Computed values

ScVNO (space group P4/mmm, no. 123); DFT-HSE06; ΔHf: -2.4 eV atom⁻¹
InAl4BAs6 (space group Cm, no. 8); DFT-PBEsol; ΔHf: -0.2 eV atom⁻¹
Ba2SrTi3O9 (space group Pm); SevenNet-0 (machine-learned potential); ΔHf: -3.2 eV atom⁻¹
HfTi3Mo2Ge4 (space group Amm2); DFT-PBEsol; ΔHf: -0.6 eV atom⁻¹
TaZnIn2 (space group P4/mmm, no. 123); DFT-HSE06 (remark: doubtful: it includes the strain energy of another functional's geometry); ΔHf: 0.2 eV atom⁻¹
Pb7Se3Te4 (space group R-3m, no. 166), R-3m order with 14% unlike pairs; MACE-MPA-0 (machine-learned potential); ΔHf: -0.5 eV atom⁻¹
SrZn2Te3 (space group P-3m1, no. 164); DFT-PBEsol; ΔHf: -0.6 eV atom⁻¹
Y3Ga3In2N8 (space group P2/m); DFT (LDA) (remark: doubtful: it includes the strain energy of another functional's geometry); ΔHf: -1.0 eV atom⁻¹
C9H7Sb3 (space group P-1, no. 2); r2SCAN+D3(BJ); ΔHf: 0.4 eV atom⁻¹
Fe5MnPt6 (space group Immm, no. 71); SevenNet-l3i5 (machine-learned potential) (remark: not the ground state); ΔHf: -0.2 eV atom⁻¹
NaAlS2 (space group R3m); DFT (LDA); ΔHf: -1.2 eV atom⁻¹
CaAg2 (space group P6/mmm, no. 191); PBEsol+D3(BJ) (remark: doubtful: it relaxed to a cell whose proportions differ from the given one's by over 8%); ΔHf: -0.2 eV atom⁻¹ [measured: CaAg2 (Imma): formation enthalpy -72 kJ/mol (by solution calorimetry)]